When PtAl2 (Fm-3m) is measured, the volume is 17.20 Å³/atom (diffraction). According to DFT-PBEsol, CaF2-type platinum dialuminide has an atomic volume of 17.1 Å^3/atom.
According to GAM, Mn₃Ti₃O (space group P31m, no. 157) (1:1 superlattice) has a magnetization M of 1.21 Bohr magnetons per atom.
According to PET-MAD-S 1.6 (machine-learned potential), ScAgS₂ (space group I4̄2d, no. 122) has a stiffness matrix element C44 of 9.80 GPa, a maximum zone-centre vibrational frequency of the computational cell of 344.1 cm-1, a Poisson's ratio ν_H in the Hill approximation of 0.437, a longitudinal sound speed in the polycrystalline material of 4.208 km/s, a polycrystalline shear wave velocity of 1.409 km/s and a θ_D^el of 165.0 K.
According to PET-OMAD-S (machine-learned potential), InAlK₂Sb₂ (space group P2₁/m, no. 11) (4:4 superlattice) has a formation energy per atom of -0.32 eV per atom.
According to WC, Nb₃Ta₃Te₂ (space group R32, no. 155) (1:1 superlattice) (remark: doubtful: it includes the strain energy of another functional's geometry) has a formation energy per atom of -0.10 eV per atom.
According to r²SCANh, SrAsH (space group R3m) has a calculated E_g of 1.47 eV.
According to DFT-r2SCAN, Ti₄Cd₂SiC (space group P2/m, no. 10) (1:1 superlattice) has a density of states within about 0.4 eV of the Fermi energy of 0.579 states/eV per atom.
According to DFT-PBEsol, AlMgGa₂Zn₄ (space group C2/m, no. 12) (2:2 superlattice) has an atomic volume of 15.9 Å^3/atom.
According to PBEsol+D3(BJ), PNBrCl (space group Cm, no. 8) (1:1 superlattice) has a harmonic average of the effective mass of holes over crystal directions of 2.597 m0.
At the r²SCAN+D3(BJ) level, Ir₂TeSeF₂ (space group P3m1, no. 156) (1:1 superlattice) shows a formation energy per atom of -0.78 eV per atom.
At the WC level, Sn₂Co₄MnTi (space group P4/mmm, no. 123) (1:1 superlattice) shows a calculated E_g of 0.00 eV.
Experimentally, BaZrO3 (Pm-3m) has a volume of 14.73 Å³/atom (diffraction). At the DFT-PBEsol level, cubic BaZrO3 (space group Pm-3m) shows an atomic volume of 14.6 Å^3/atom.
At the DFT-HSE06 level, GaAlCu₂Sr₂N₂ (space group P2₁/m, no. 11) (2:2 superlattice) shows a density of states within about 0.4 eV of the Fermi energy of 0.225 states/eV per atom.
At the MACE-MPA-0+D3(BJ) (machine-learned potential) level, PtSnSSe₃ (space group Cm, no. 8) shows a formation energy per atom of -0.42 eV per atom.
According to PET-OMAD-S+D3(BJ) (machine-learned potential), a sheet of SrH2S2 (two layers, parallel, H over Sr) has a bilayer E_bind per unit area of 0.293 J/m2.
According to DFT-PBEsol, AlInSe2 (space group Pmmm) (3 + 3 superlattice) has a formation energy per atom of -0.50 eV per atom.
At the PET-OMAD-S (machine-learned potential) level, Al3SbTe2 (space group I4/mmm) shows an atomic volume of 23.6 Å^3/atom.
At the DFT-PBEsol level, FeZnNa₂F₆ (space group C2/m, no. 12) (1:1 superlattice) shows a magnetization M of 0.40 Bohr magnetons per atom.
According to DFT-r2SCAN, TiCr₂Se₄ (space group C2/m, no. 12) has a calculated density of 5.463 g/cm3, an average nearest-neighbor distance of 2.545 angstrom, a unit-cell parameter a of 13.58 angstrom, a cell length b of 3.650 angstrom, a lattice parameter c of 6.493 angstrom and an interaxial angle β in the conventional cell of 118.0 degrees.
At the AM05 level, CdScCsS₃ (space group Cmcm, no. 63) shows a m_e* of 1.46 m0.
At the r²SCAN+rVV10 level, HfNbSeSTe2 (space group P3m1) (1 + 1 superlattice) shows a calculated density of 6.951 g/cm3, an average nearest-neighbor distance of 2.663 angstrom, a unit-cell parameter a of 3.684 angstrom, a lattice parameter c of 12.96 angstrom, a mean bond length at the S site for 3-fold coordination of 2.510 angstrom and a mean bond length at the Se site for 3-fold coordination of 2.633 angstrom.
In the lab, RbCuC2 (P42/mmc) shows a volume of 25.13 Å³/atom (diffraction). According to MS-PBEl, RbCuC2 (space group P42/mmc) has an atomic volume of 26.8 Å^3/atom.
According to DFT-PBEsol, PtNiCoFe (space group Pmm2, no. 25) (1:1 superlattice) has a formation energy per atom of -0.13 eV per atom.
According to HSE03, a sheet of MnSeTe has a density of states within about 0.2 eV of the Fermi energy of 0.285 states/eV per atom, a spin polarisation near the Fermi level of 69.31 % and a highest spin moment of any atom of 3.817 Bohr magnetons.